{"formula": "GaSe", "case": "sheet, +2.25% biaxial strain in its plane", "xc": "vdW-DF2", "calculated energy gap [eV]": 0.76}
{"formula": "PtS2", "sg": "P-3m1", "xc": "LDA", "lowest Γ-point phonon frequency excluding acoustic modes (imaginary reported as negative) [cm⁻¹]": 290.6}
{"formula": "SbI3Cl8", "sg": "P-1", "xc": "MACE-MPA-0+D3(BJ) (machine-learned potential)", "volume per atom [Å^3/atom]": 32.9, "measured": "volume 31.29 Å³/atom (diffraction)"}
{"formula": "orthorhombic C2N2NbTaW2", "sg": "Pmm2, No. 25", "case": "(001)-plane biaxial strain: +4.5%, cell clamped out of plane", "xc": "MACE-MPA-0 (machine-learned potential)", "E_strain [meV per atom]": 106.2, "average of the two in-plane principal stresses (tension taken as positive) [GPa]": 31.46}
{"formula": "rhombohedral C2CdHgO6", "sg": "R-3, No. 148", "case": "biaxial ε∥ = +4.5%, (0001) plane", "xc": "HSE06+D3(BJ)", "calculated direct band gap [eV]": 3.586}
{"formula": "tetragonal Al4PSb3", "sg": "P-4m2, No. 115", "case": "+4.5% shear deformation between [001] and [110]", "xc": "PET-MAD-S 1.6 (machine-learned potential)", "E_strain [meV per atom]": 6.900, "shear stress τ [GPa]": 1.844}
{"formula": "monoclinic tin cadmium zinc oxide SnCdZn2O4", "sg": "Pm, No. 6", "xc": "PBE", "remark": "doubtful", "hole effective mass (harmonic mean over directions) [m0]": 1.509}
{"formula": "3R-MoS2", "sg": "R3m", "case": "+1% biaxial strain in the (0001) plane", "xc": "PBEsol", "hole effective mass (harmonic mean over directions) [m0]": 0.607, "measured": "unstrained MoS2 (2H, P63/mmc): hole mass 0.8 m_e (in the basal plane, 20 K, ARPES)"}
{"formula": "PbSiP2", "sg": "P3m1", "case": "+1.6% biaxial strain in the (0001) plane, other dimensions held", "xc": "PBE+D3", "E_strain [meV per atom]": 5.131, "average of the two in-plane principal stresses (tension taken as positive) [GPa]": 1.891}
{"formula": "rhombohedral scandium cadmium indium oxide ScCdInO4", "sg": "R3m, No. 160", "case": "at 7.5 GPa", "xc": "PBEsol", "lowest Γ-point phonon frequency excluding acoustic modes (imaginary reported as negative) [cm⁻¹]": 48.93, "mean electronic dielectric constant ε∞": 4.873, "static refractive index n(0) averaged over directions": 2.207}
{"formula": "tetragonal indium telluride In2Te5", "sg": "I4/m, No. 87", "xc": "PBE", "volume per atom [Å^3/atom]": 37.7, "measured": "In2Te5 (C2/c): volume 35.19 Å³/atom (diffraction)"}
{"formula": "Ga4PAs3", "sg": "P3m1", "case": "at 6 GPa", "xc": "GFN1-xTB (tight binding)", "volume per atom [Å^3/atom]": 21.7}